Compound	Symmetry	Case	Theory	Result	lab value
ZnNiZrMg	F4̄3m, no. 216	-	r2SCAN+rVV10	volume 16 Å^3/atom	-
Mn₂TiSi₆	C222, no. 21	-	r²SCAN	net magnetic moment μ 0.0 Bohr magnetons per atom	-
CrOsO4	P21/c	-	r2SCAN+U	net magnetic moment μ 0.0 Bohr magnetons per atom	-
CoCrO₅P	C2/c, no. 15	element: Co	PBEsol+U+V	average Hubbard interaction ⟨U⟩ by the linear-response (LR) method 7.64 eV; linear-response inter-site V averaged over the ligands 0.98 eV; d-projected weight at the valence-band maximum (VBM) within PBEsol+U+V 18 %	-
LiCN	Pnma, no. 62	-	PBE	volume 18 Å^3/atom	volume 17.69 Å³/atom (diffraction)
FeNiH	P4/mmm	-	r²SCAN	volume 8 Å^3/atom	-
LiHoP2S6	P-31c	-	r2SCAN+rVV10	elastic shear modulus 15 GPa; modulus of elasticity 38 GPa	-
Mn3Re2O12	R-3	-	r²SCAN	computed band gap 0.8 eV	-
Mg₂Gd	Fd3̄m, no. 227	-	r²SCAN	volume 27 Å^3/atom	volume 26.27 Å³/atom (diffraction)
AlTlI₄	P2₁/c, no. 14	-	HSEsol	ΔEf -0.8 eV atom⁻¹	-
RuLa₃O₄N₂	Pc, no. 7	-	r²SCAN	volume 15 Å^3/atom	-
Ga₅Ni₄	C2/m, no. 12	-	PBE	ΔEf -0.4 eV atom⁻¹	-